When Rb2SnBr6 (Fm-3m) is measured, a = 10.64 Å. When vacancy-ordered double perovskite Rb2SnBr6 is calculated with GGA-PBE, the ρ is 3.839 g/cm3, the mean NN distance is 2.928 Å, the cell parameter a is 11.00 Å and the mean first-shell distance at the Br site is 2.653 Å. We ran PET-OMat-S (machine-learned potential) on Al1 C1 Hf1 Ta1 [P-3m1, #164] and found that its G_Hill is 103.7 GPa, its Hill Young's modulus EH is 254.4 GPa, its C11 is 286.9 GPa, its C12 is 79.47 GPa, its C13 is 96.66 GPa and its C33 is 275.3 GPa. When ordered Cd0.5Zn0.5Se [P3m1, #156] is calculated with GGA-PBEsol, the E_f is -0.6 eV per atom. When SrRu2Mn2O9 [Cmcm] is calculated with PBE+U, the E_f is -1.8 eV per atom. When ordered InTe0.5S0.5 [R-3m, #166] is calculated with r²SCAN, the V/N is 26 Å³ per atom. When ordered Si0.5Ge0.5 [Pmma, #51] ((100)-plane biaxial strain: -1.2%) is calculated with GFN1-xTB (tight binding), the total energy per atom referenced to zero strain is 3.128 meV per atom and the mean biaxial stress (tension positive) is -1.782 GPa. Experiment gives K (Im-3m) a volume of 71.77 Å³/atom (66 K, diffraction). When hcp K [P63/mmc] is calculated with GGA-PBEsol (remark: doubtful), the V/N is 71 Å³ per atom. When GaAl2 [C2/c] (at 8 GPa) is calculated with GGA-PBEsol, the V/N is 15 Å³ per atom. When B2 Co1 Fe3 [Fmm2, #42] is calculated with PET-OMat-S (machine-learned potential), the K0 is 237 GPa. We ran GGA-PBEsol on Nb1 Si1 Ta1 [Ima2, #46] and found that its E_f is -0.6 eV per atom. When Ba2 Hf1 O6 Pb1 [P4/mmm, #123] is calculated with GGA-PBEsol (remark: doubtful), the directional harmonic mean hole mass ⟨1/mh*⟩⁻¹ is 0.690 m_0. When Al2 C3 Hf5 [R-3m, #166] ((0001)-plane biaxial strain: -1.2%) is calculated with GGA-PBE, the V/N is 16 Å³ per atom.